Computed values

Q: What does DD-RSH-CAM give for orthorhombic lanthanum gallium oxide (Pnma) ([001]–[010] shear strain: +4.5%)?
A: The calculated energy gap is 6.7 eV.
Experimentally, unstrained LaGaO3 (orthorhombic perovskite, Pnma) has a band gap of 4.4 eV.

Q: What does SG4 give for Ag2InGa (P4/mmm) (remark: without LO-TO splitting)?
A: The highest optical phonon frequency at Γ is 150 1/cm.

Q: What does HSE give for lanthanum palladium manganese germanide (LaPdMnGe2) (I-4m2) (-1% (110) biaxial strain)?
A: The cell volume per atom is 20 A^3/atom.

Q: What does HSE06+D3(BJ) give for Ta2NbVS8 (Pmm2) (remark: doubtful: the cell isn't fully relaxed)?
A: The cell volume per atom is 18 A^3/atom.

Task: estimate the GGA-PBEsol result for CaLiAs (I4/mmm).
Answer: cell parameter a 4.099 Å, lattice parameter c 15.16 Å, theoretical density 3.181 g/cm^3 and mean nearest-neighbour (NN) spacing 2.846 Å

Q: What does rVV10 give for 1T-vanadium(IV) sulfide (remark: without LO-TO splitting)?
A: The highest optical phonon frequency at Γ is 397 1/cm.
As measured, it has a highest zone-centre phonon of 390 cm⁻¹ (powder, 5 K, far-infrared absorption in a CsI pellet).

Q: What does PET-OMat-S+D3(BJ) (machine-learned potential) give for LiTiRuSb (F-43m)?
A: The cell volume per atom is 15 A^3/atom.

Q: What does mBEEF give for Ti3NiPd2Ge3 (Amm2)?
A: The N(E) within ~0.2 eV of EF is 0.484 states/eV per atom.

Task: estimate the HSE result for the W-Ta compound W2Ta3 (C2/m) (constrained to the Nb2Ta3 lattice).
Answer: N(E) within ~0.2 eV of EF 0.727 states/eV per atom

Q: What does GGA-PBEsol give for K2ScBO4 (I-4)?
A: The heat of formation is -2.5 eV/atom.

Task: estimate the v2-sregTM result for scandium copper yttrium oxide (ScCu2YO4) (P-3m1).
Answer: conduction-band effective mass 0.92 m₀

Task: estimate the r²SCAN result for orthorhombic CZSiS (+1.5% (001) biaxial strain) (remark: without LO-TO splitting).
Answer: highest optical phonon frequency at Γ 502 1/cm

Q: What does GGA-PBEsol give for Ba6Sr2MgCa3 (Imm2) (+1.5% uniaxial strain along [100], other dimensions held)?
A: The strain-induced change in total energy is 0.808 meV atom⁻¹ and the σ (uniaxial, tension positive) is 0.370 GPa.

Task: estimate the vdW-DF-C09 result for Al2Ga2Te3S3 (Cm).
Answer: heat of formation -0.7 eV/atom

Task: estimate the GGA-PBEsol result for the Hf-Zr-Pd compound HfZrPd2 (Pmmm) (constrained to the HfZrAu2 lattice).
Answer: dimensionless electron–phonon coupling λel-ph 0.845 and electronic mean free path at room temperature 3.099 nm

Task: estimate the v2-sregTM result for Fe5Ir (Cmmm).
Answer: N(E) within ~0.2 eV of EF 0.637 states/eV per atom, near-EF spin polarization 20.81 % and largest local spin magnetic moment μ_spin 2.688 μ_B